Simulation summary

According to HSE06, BaSr$_2$Cd intermetallic [I4/mmm] has an elastic stiffness constant C$_{33}$ of 22.44 GPa, an elastic stiffness constant C$_{44}$ of 10.47 GPa, a VRH Poisson's ratio of 0.222, a polycrystalline P-wave velocity of 2.724 km s⁻¹, a polycrystalline transverse sound velocity of 1.627 km s⁻¹ and a Debye temperature derived from elastic moduli of 147.8 K. According to PBEsol, O4 Si1 Zr1 [P6$_3$mc] has an elastic stiffness constant C$_{33}$ of 139.5 GPa, an elastic stiffness constant C$_{44}$ of 17.59 GPa, a VRH Poisson's ratio of 0.412, a polycrystalline P-wave velocity of 7.871 km s⁻¹, a polycrystalline transverse sound velocity of 3.047 km s⁻¹ and a Debye temperature derived from elastic moduli of 359.5 K. Experimentally, O4 Si1 Zr1 (I41/amd) has a Debye temperature of 718 K (single crystal, from elastic constants, mean sound speed from measured single-crystal elastic constants). Experimentally, O4 Si1 Zr1 (phase not stated) has a Poisson's ratio of 0.25 (298 K). Experimentally, O4 Si1 Zr1 (zircon (metamict)) has a transverse speed of sound of 4.086 km/s (298 K, metamict, radiation-damaged; Hill average, ultrasonic pulse). Experimentally, O4 Si1 Zr1 (zircon, metamict) has a longitudinal speed of sound of 8.308 km/s (single crystal, 298 K, metamict (radiation-damaged), Hill average from single-crystal elastic constants, ultrasonic pulse). At the PBEsol level, BaCaZn2Ge2 [P-3m1] shows an elastic stiffness constant C$_{33}$ of 49.60 GPa, an elastic stiffness constant C$_{44}$ of 38.34 GPa, a direction-averaged ω$_p$ of 1.866 eV, a bare in-plane plasma frequency ω$_p$,ab of 2.129 eV, a mean ρ$_0$ × λ over crystal directions of 62.27 10⁻¹⁶ Ω m² and a ρλ figure of merit for basal-plane transport of 49.86 10⁻¹⁶ Ω m². At the HSE06 level, Zr$_6$PtBi$_2$ intermetallic [P$\bar{6}$2m] shows an elastic stiffness constant C$_{33}$ of 174.5 GPa, an elastic stiffness constant C$_{44}$ of 78.49 GPa, a highest Γ-point phonon frequency of the simulation cell of 219.9 cm-1, a VRH Poisson's ratio of 0.270, a polycrystalline P-wave velocity of 4.658 km s⁻¹ and a polycrystalline transverse sound velocity of 2.615 km s⁻¹. According to rVV10, Re1 Se1 Te3 Zr1 [P3m1] has an elastic stiffness constant C$_{33}$ of 50.41 GPa, an elastic stiffness constant C$_{44}$ of 8.83 GPa and a VRH Poisson's ratio of 0.341. According to PBEsol, Zr8MgAl [P4/m] has an elastic stiffness constant C$_{33}$ of 113.0 GPa, an elastic stiffness constant C$_{44}$ of 59.36 GPa, a VRH Poisson's ratio of 0.311, a polycrystalline P-wave velocity of 4.872 km s⁻¹, a polycrystalline transverse sound velocity of 2.550 km s⁻¹ and a Debye temperature derived from elastic moduli of 305.5 K. At the r2SCAN level, calcium tungsten selenide (CaWSe$_4$) [I4$_1$/a] shows an elastic stiffness constant C$_{33}$ of 30.69 GPa, an elastic stiffness constant C$_{44}$ of 6.19 GPa, a highest Γ-point phonon frequency of the simulation cell of 313.7 cm-1, a VRH Poisson's ratio of 0.378, a polycrystalline P-wave velocity of 2.890 km s⁻¹ and a polycrystalline transverse sound velocity of 1.280 km s⁻¹. At the HSE06 level, SrRuCoAs2 [I-4m2] shows an elastic stiffness constant C$_{33}$ of 96.01 GPa, an elastic stiffness constant C$_{44}$ of 34.72 GPa, a VRH Poisson's ratio of 0.267, a polycrystalline P-wave velocity of 4.650 km s⁻¹, a polycrystalline transverse sound velocity of 2.622 km s⁻¹ and a Debye temperature derived from elastic moduli of 326.9 K. At the r2SCAN level, BaTe [P63/mmc] shows an elastic stiffness constant C$_{33}$ of 69.67 GPa, an elastic stiffness constant C$_{44}$ of 18.43 GPa, a VRH Poisson's ratio of 0.271, a polycrystalline P-wave velocity of 3.193 km s⁻¹, a polycrystalline transverse sound velocity of 1.789 km s⁻¹ and a Debye temperature derived from elastic moduli of 168.2 K. At the PBEsol level, zinc indium gallium oxide (Zn$_2$InGa$_3$O$_8$) [R$\bar{3}$m] shows an elastic stiffness constant C$_{33}$ of 319.6 GPa, an elastic stiffness constant C$_{44}$ of 66.48 GPa, a VRH Poisson's ratio of 0.310, a polycrystalline P-wave velocity of 6.574 km s⁻¹, a polycrystalline transverse sound velocity of 3.448 km s⁻¹ and a Debye temperature derived from elastic moduli of 517.3 K. According to PBEsol, SrMgZnGa$_2$ intermetallic [I$\bar{4}$m2] has an elastic stiffness constant C$_{33}$ of 90.32 GPa, an elastic stiffness constant C$_{44}$ of 39.85 GPa, a direction-averaged ω$_p$ of 5.418 eV, a bare in-plane plasma frequency ω$_p$,ab of 4.879 eV, a bare c-axis plasma frequency ω$_p$,c of 6.361 eV and a mean ρ$_0$ × λ over crystal directions of 14.03 10⁻¹⁶ Ω m². At the PBEsol level, cadmium lead sulfide (Cd$_4$PbS$_5$) [I4/mmm] shows an elastic stiffness constant C$_{33}$ of 146.1 GPa, an elastic stiffness constant C$_{44}$ of 28.68 GPa, a VRH Poisson's ratio of 0.300, a polycrystalline P-wave velocity of 4.317 km s⁻¹, a polycrystalline transverse sound velocity of 2.307 km s⁻¹ and a Debye temperature derived from elastic moduli of 278.5 K. At the PBEsol level, Zr$_3$Mn$_2$Pd intermetallic [P4/mmm] shows an elastic stiffness constant C$_{33}$ of 259.3 GPa, an elastic stiffness constant C$_{44}$ of 25.13 GPa, a VRH Poisson's ratio of 0.370, a polycrystalline P-wave velocity of 5.202 km s⁻¹, a polycrystalline transverse sound velocity of 2.360 km s⁻¹ and a Debye temperature derived from elastic moduli of 312.1 K. According to PBEsol, Ti2Ru3RhAl2 [I-4m2] has an elastic stiffness constant C$_{33}$ of 381.6 GPa, an elastic stiffness constant C$_{44}$ of 101.9 GPa, a VRH Poisson's ratio of 0.292, a polycrystalline P-wave velocity of 6.644 km s⁻¹, a polycrystalline transverse sound velocity of 3.598 km s⁻¹ and a Debye temperature derived from elastic moduli of 500.3 K. At the HSE06 level, WNi$_3$ intermetallic [P6$_3$/mmc] shows an elastic stiffness constant C$_{33}$ of 487.8 GPa, an elastic stiffness constant C$_{44}$ of 82.96 GPa, a VRH Poisson's ratio of 0.318, a polycrystalline P-wave velocity of 5.614 km s⁻¹, a polycrystalline transverse sound velocity of 2.901 km s⁻¹ and a Debye temperature derived from elastic moduli of 427.6 K. At the LDA level, bismuth aluminum telluride (Bi$_3$AlTe$_6$) [R3m] shows an elastic stiffness constant C$_{33}$ of 46.67 GPa, an elastic stiffness constant C$_{44}$ of 17.67 GPa and a VRH Poisson's ratio of 0.315.